CsF6ScZn [P312] was studied in SevenNet-l3i5 (machine-learned potential) (remark: without LO-TO splitting), where its top zone-centre optical mode equals 467 cm-1.
In the lab, unstrained Co2ScSn (Fm-3m) shows an ordered moment of 0.55 μB (for Co, magnetization at 5 K). Within r²SCAN, Co2ScSn [Fm-3m] ((001)-plane biaxial strain: +3%) is found to have a DOS within ~0.2 eV of EF of 0.636 states/eV per atom, a mean magnitude of the group velocity on the Fermi surface of 3.208 10⁵ m/s, a spin polarization near EF of -14.70 %, a maximum site-projected spin moment of 0.978 μ_B and a ⟨σ∥⟩ (tension positive) of 6.792 GPa.
ScAlPAs [R3m] (-0.5% biaxial strain in the (11-20) plane) was studied in B1WC, where its theoretical minimum vertical band gap equals 2.324 eV.
Ge4TaV [C2/m] was studied in r²SCAN, where its DOS within ~0.2 eV of EF equals 0.337 states/eV per atom.